Calculated properties

PBEsol+SOC run on GdZrSb (gadolinium zirconium antimonide) in I4/mmm finished: D(E) averaged from about 0.2 eV below to about 0.2 eV above E_F = 1.156 states/eV per atom, largest single-site spin moment (m_max) = 6.872 Bohr magnetons, maximum absolute local orbital moment = 0.066 Bohr magnetons
HSE03 run on Ir-Ga compound Ir2Ga5 in C2/c, -1% uniaxial strain along [010] finished: volume per atom = 16.2 A^3/atom
r²SCAN+rVV10 run on PtNiF2 in R-3m finished: magnetic moment per atom = 0.50 μ_B/atom
HSE06 run on NaScTi2O6 in R3 (remark: doubtful) finished: hole effective mass m_h* harmonically averaged over directions = 2.556 m_e
MACE-MPA-0+D3(BJ) (machine-learned potential) run on GaAlTe3 (gallium aluminum telluride) in Cmc2_1 finished: Hill shear modulus = 15.44 GPa, E_Hill = 40.21 GPa, Poisson's ratio (Voigt–Reuss–Hill average) = 0.302
rev-vdW-DF2 run on VPO5 in P4/nmm finished: absorption edge at α = 10 μm⁻¹ = 2.038 eV, spectral reflectance at 589 nm = 21.86 %, index of refraction at 589 nm = 2.631, extinction coefficient k at 589 nm = 0.532, index of refraction at 193 nm = 1.802, extinction coefficient k at 193 nm = 1.084
HSE06 run on Ti-Mo compound Ti5Mo4 in P-3m1, -2.4% biaxial strain in the (10-10) plane finished: D(E) averaged from about 0.2 eV below to about 0.2 eV above E_F = 0.739 states/eV per atom, elastic strain energy = 15.84 meV atom⁻¹, half-trace of the in-plane stress tensor (compression negative) = -6.686 GPa
PET-OMat-S (machine-learned potential) run on FeMoSe4 (iron molybdenum selenide) in P2/c finished: Hill shear modulus = 63.44 GPa, E_Hill = 156.2 GPa, Poisson's ratio (Voigt–Reuss–Hill average) = 0.231, polycrystalline longitudinal sound velocity = 5.096 km/s, S-wave velocity of the polycrystalline material = 3.015 km/s, elastic Debye temperature θ_D = 375.6 K
HSE06 run on UReB3 in P63/mmc, +2.4% uniaxial strain along [11-20] (remark: doubtful: the average over energy may be far from the value at the Fermi level itself, and can even change the other way) finished: D(E) averaged from about 0.2 eV below to about 0.2 eV above E_F = 0.293 states/eV per atom
PET-OMat-S (machine-learned potential) run on Li-In compound Li3In2 in R-3m finished: volume per atom = 19.0 A^3/atom; vs experiment: volume = 19.18 Å³/atom (diffraction)
r²SCAN+D3(BJ) run on AlVSe4 (aluminum vanadium selenide) in P2/m finished: formation enthalpy = -0.72 eV atom⁻¹
PET-OMat-S (machine-learned potential) run on P3-NaVS2 (remark: not the ground state) finished: volume per atom = 18.4 A^3/atom; vs experiment: volume = 16.98 Å³/atom (diffraction)
r²SCAN run on Sc2S3 (scandium sulfide) in Fddd, +0.8% uniaxial strain along [001] (remark: doubtful) finished: electron effective mass m* = 0.49 m_e
r²SCAN run on hexagonal InGaO3 in P6_3/mmc, +2.25% shear strain between [1-100] and [0001] finished: elastic strain energy = 1.827 meV atom⁻¹, σ_shear = 2.251 GPa
PBEsol run on W-Mo-Al compound WMo4Al3 in I4/mcm finished: formation enthalpy = -0.12 eV atom⁻¹
GFN1-xTB (tight binding) run on Ga5PAs3Sb in Imm2 finished: volume per atom = 24.6 A^3/atom
HSE12s run on α-Sn in Fd-3m, +4.5% shear strain between [001] and [110] finished: D(E) averaged from about 0.2 eV below to about 0.2 eV above E_F = 0.020 states/eV per atom
r²SCAN run on Ir-Pt-Ni compound Ir2PtNi in Pmm2 finished: mass density = 19.41 g/cm3, avg. NN distance r_NN = 2.601 Å, lattice constant a = 2.717 Å, unit-cell edge length b = 3.753 Å, c-axis length = 5.354 Å, shortest Pt–X distance (X any atom) = 2.626 Å
OFR2 run on CdSn3O4 in I4mm (remark: doubtful: it includes the strain energy of another functional's geometry) finished: formation enthalpy = -1.20 eV atom⁻¹
LDA run on Ti-Co-Al compound Ti2CoAl5 in C2/m finished: D(E) averaged from about 0.2 eV below to about 0.2 eV above E_F = 0.645 states/eV per atom
r²SCAN+D3(BJ)-ATM+SOC run on YPd4Cu2Si in R-3m, -0.75% biaxial strain in the (0001) plane finished: D(E) averaged from about 0.2 eV below to about 0.2 eV above E_F = 0.435 states/eV per atom, elastic strain energy = 1.211 meV atom⁻¹, half-trace of the in-plane stress tensor (compression negative) = -1.737 GPa
SevenNet-0 (machine-learned potential) run on ScSn2TaO6 in Fm-3m finished: formation enthalpy = -2.27 eV atom⁻¹
OFR2 run on Mg2Cu4SiGeS6Se2 in Cm, at 10 GPa finished: hole effective mass m_h* harmonically averaged over directions = 0.581 m_e
optPBE-vdW run on Hf3B2N in P-3m1 finished: D(E) averaged from about 0.2 eV below to about 0.2 eV above E_F = 0.273 states/eV per atom